Experimentally, ZnAl2O4 (Fd-3m) has a Young's modulus of 282 GPa (polycrystal). Within DFT-r2SCAN, zinc aluminate spinel is found to have a Young's modulus of a randomly oriented polycrystal of 282 GPa and a Poisson's ratio of a randomly oriented polycrystal of 0.280.

Fe2P [P-62m] was studied in DFT-r2SCAN, where its Young's modulus of a randomly oriented polycrystal equals 300 GPa, its stiffness matrix element C11 equals 387 GPa and its stiffness matrix element C33 equals 343 GPa.

When PbS (Fm-3m) is measured, the Young's modulus is 70.2 GPa (rock salt, ultrasonic sound velocity), the Poisson's ratio is 0.27 (cubic, polycrystal, 293 K), the C11 is 124 GPa (galena, 298 K) and the C12 is 29.8 GPa (300 K). Within DFT-r2SCAN, galena (lead(II) sulfide) [Fm-3m] is found to have a Young's modulus of a randomly oriented polycrystal of 81.4 GPa, a Poisson's ratio of a randomly oriented polycrystal of 0.266, a stiffness matrix element C11 of 139 GPa, a stiffness matrix element C12 of 17.8 GPa, a stiffness matrix element C13 of 17.8 GPa and a stiffness matrix element C33 of 139 GPa.

Experimentally, ZrC (Fm-3m) has a Young's modulus of 388 GPa (polycrystal, 298 K) and a C11 of 472 GPa (single crystal, 298 K, carbon-deficient, ZrC0.89 to ZrC0.94). Within DFT-r2SCAN, rock-salt ZrC [Fm-3m] is found to have a Young's modulus of a randomly oriented polycrystal of 412 GPa, a stiffness matrix element C11 of 472 GPa and a stiffness matrix element C33 of 472 GPa.

Measurements on NbSe3 (P21/m) find a Young's modulus of 250 GPa (298 K, along chain axis, vibrating reed). Within DFT-r2SCAN, monoclinic niobium triselenide [P21/m] is found to have a Young's modulus of a randomly oriented polycrystal of 49.5 GPa, a Poisson's ratio of a randomly oriented polycrystal of 0.239, a stiffness matrix element C12 of 10.7 GPa, a stiffness matrix element C13 of 16.6 GPa and a stiffness matrix element C33 of 73.1 GPa.

Experiment gives Co3O4 (Fd-3m) a Young's modulus of 219 GPa (polycrystal, 295 K, resonant ultrasound spectroscopy) and a Poisson's ratio of 0.308 (polycrystal, 295 K, resonant ultrasound spectroscopy). Within DFT-r2SCAN, spinel tricobalt tetroxide is found to have a Young's modulus of a randomly oriented polycrystal of 237 GPa, a Poisson's ratio of a randomly oriented polycrystal of 0.326, a stiffness matrix element C11 of 314 GPa, a stiffness matrix element C12 of 185 GPa, a stiffness matrix element C13 of 185 GPa and a stiffness matrix element C33 of 314 GPa.

In the lab, ScB2 (P6/mmm) shows a Young's modulus of 480 GPa (experiment quoted from Levchenko et al.). AlB2-type scandium diboride was studied in DFT-r2SCAN, where its Young's modulus of a randomly oriented polycrystal equals 454 GPa, its stiffness matrix element C11 equals 512 GPa, its stiffness matrix element C12 equals 46.5 GPa, its stiffness matrix element C13 equals 64.2 GPa, its stiffness matrix element C33 equals 398 GPa and its stiffness matrix element C44 equals 188 GPa.

CuSiO3·H2O dioptase was studied in DFT-r2SCAN, where its Young's modulus of a randomly oriented polycrystal equals 115 GPa, its stiffness matrix element C11 equals 161 GPa, its stiffness matrix element C12 equals 75.4 GPa, its stiffness matrix element C13 equals 63.1 GPa, its stiffness matrix element C33 equals 174 GPa and its stiffness matrix element C66 equals 42.8 GPa.

As measured, Cr (Im-3m) has a Young's modulus of 290 GPa (bcc, 293 K), a Poisson's ratio of 0.212 (300 K), a C11 of 350 GPa (bcc) and a C12 of 67.8 GPa (single crystal, 293 K). Within DFT-r2SCAN, alpha-chromium metal is found to have a Young's modulus of a randomly oriented polycrystal of 265 GPa, a Poisson's ratio of a randomly oriented polycrystal of 0.0822, a stiffness matrix element C11 of 304 GPa, a stiffness matrix element C12 of 6.6 GPa, a stiffness matrix element C13 of 6.6 GPa and a stiffness matrix element C33 of 304 GPa.

In the lab, TiB2 (P6/mmm) shows a Young's modulus of 560 GPa (298 K), a C11 of 690 GPa (hexagonal, single crystal, 298 K), a C12 of 48 GPa (single crystal, dynamic resonance), a C13 of 93 GPa (single crystal, dynamic resonance), a C33 of 440 GPa (hexagonal, single crystal, 298 K) and a C44 of 250 GPa (single crystal). Within DFT-r2SCAN, AlB2-type titanium diboride is found to have a Young's modulus of a randomly oriented polycrystal of 595 GPa, a stiffness matrix element C11 of 675 GPa, a stiffness matrix element C12 of 66.2 GPa, a stiffness matrix element C13 of 105 GPa, a stiffness matrix element C33 of 463 GPa and a stiffness matrix element C44 of 265 GPa.